Simulation summary

GaRh₃O₆ (No. 7), temperature: 900, bands: hse06, carriers: electrons, doping: 19 by strained cells' stresses (r²SCAN) → longitudinal elastic modulus (AMSET input) 386 GPa
In₈Te₁₂S₃ (No. 15) by r²SCAN+rVV10 → D_calc 5.69 g cm⁻³, energy relative to competing phases -12 meV atom⁻¹, atomisation energy per atom 3.09 eV/atom
Ba₂GeAs₂P₂ (No. 24), temperature: 600, phases: crystal by r2SCAN meta-GGA → mean atomic volume of the crystalline phase from first-principles MD at 600 K 29.11 A^3/atom
Zr₆NbN₈ (No. 65) by r2SCAN meta-GGA → magnetic moment per atom 0.00 μB/atom
Co₅Ga₈ (No. 88) by r2SCAN meta-GGA → bulk modulus 123 GPa
Sb₂TeSe₂ (No. 166) by HSE06 hybrid DFT → computed electronic band gap 0.73 eV
Na₃NdBi (No. 129) by BEEF-vdW (remark: 4f moments left out) → magnetic moment per atom 0.00 μB/atom
rhodium vanadate (No. 13) by Meep, on r²SCAN+U → extinction ratio of the wire grid at 365 nm 19.7 dB, transmittance of the wire-grid polariser at a wavelength of 365 nm 69 %
GeSiB₅ (No. 8), (021) surface by r²SCAN+rVV10 (remark: may be polar) → surface energy γ 2.71 J/m²
digallium triselenide (No. 12), (401) surface by r2SCAN meta-GGA (remark: perhaps lowered by a distortion) → surface energy γ 0.16 J/m²
Li2V2SeS3 (Pmc21) by r²SCAN+rVV10 with independent particles and HSE06's gap, at long wavelengths → Δn(ω→0) in the IPA 0.980, index of refraction n(λ → ∞) at the independent-particle level 3.39
Ti₂Ni₂Sn (No. 136), (112) surface, non-spin-polarized by r2SCAN meta-GGA → work function Φ 4.10 eV
lithium metaborate (No. 12) by r2SCAN meta-GGA → magnetic moment per atom 0.00 μB/atom
thallous oxide (No. 166) by r2SCAN meta-GGA → V/N 23.9 A^3/atom; vs experiment: volume = 22.51 Å³/atom (diffraction)
HfTi₂Nb₄Mo (No. 166), spin-orbit: if heavy by Eliashberg theory (on r²SCAN's linear response, with PBEsol's spin-orbit correction) → isotropic Migdal–Eliashberg critical temperature 15.8 K, anisotropic Eliashberg T_c (r2SCAN, with any spin-orbit correction) 16.4 K, dimensionless e-ph coupling constant 1.27, logarithmic average phonon frequency ω_log in r2SCAN, including any spin-orbit correction 15.3 meV, Sommerfeld constant from r2SCAN with any spin-orbit coupling correction included 60.58 mJ/(mol K²), clean-limit λ_L (r2SCAN, SOC-corrected where applicable) 72 nm
Mg₂VO₃ (No. 139), temperature: 300 by Boltzmann equation in r²SCAN → average phonon linewidth-to-frequency ratio at room temperature from the Boltzmann transport equation with r2SCAN 0.80 %, relative coherence contribution to the lattice thermal conductivity at room temperature (BTE, r2SCAN) 1.22 %
BiSiSe2 (R-3m) by r²SCAN+rVV10 → D_calc 6.73 g cm⁻³, energy relative to competing phases 252 meV atom⁻¹, atomisation energy per atom 3.34 eV/atom, D(E_F) 0.32 per eV per atom
bismuth niobate (No. 13) by r²SCAN+rVV10 → E_form -2.35 eV/atom
BaFe2N2 (Cmmm) by r2SCAN meta-GGA → V/N 16.8 A^3/atom
LiMnN₂ (No. 122), (100) surface by r2SCAN meta-GGA → work function Φ 5.32 eV
NaCu₂ScB₂S₆ (No. 147) by HSEsol → E_form -0.91 eV/atom
CuZnGePN₄ (No. 82) by HSE06 hybrid DFT → V/N 10.4 A^3/atom
CuGaAlF7 (Cc) by r²SCAN+D4 → magnetic moment per atom 0.00 μB/atom
ilmenite-type CuVO3 (R-3), gap: G0W0, wavelength: 589, thickness: 30 by r²SCAN+U with independent particles and G0W0's gap, at long wavelengths → index of refraction n(λ → ∞) at the independent-particle level 4.73, Δn(ω→0) in the IPA 0.422